With r2SCAN, we obtain for LaYIr4 (No. 166) an average volume per atom of 18.5 Å³ per atom.
When NaInS2 (R-3m) is measured, the volume is 20.76 Å³/atom (diffraction). With r2SCAN, we obtain for NaInS2 (P2) an average volume per atom of 20.9 Å³ per atom.
With r2SCAN, we obtain for Li3Co2RuO6 (C2/m) an average volume per atom of 8.5 Å³ per atom.
When Rb3AuO (Pm-3m) is measured, the volume is 33.29 Å³/atom (diffraction). With r2SCAN, we obtain for Rb3AuO (No. 63) an average volume per atom of 32.2 Å³ per atom.
Calculations on SrLuO2Br (No. 63) with PBE yield an average volume per atom of 21.7 Å³ per atom.
With PBE, we obtain for Pt13Ga5 (No. 12) an average volume per atom of 15.4 Å³ per atom.
Experiment gives Cu2MnSn (Fm-3m) a volume of 14.72 Å³/atom (diffraction). Calculations on L21 Cu2MnSn with r2SCAN yield an average volume per atom of 14.9 Å³ per atom.
With PBE, we obtain for Ge2AsS2 (No. 160) an average volume per atom of 21.8 Å³ per atom.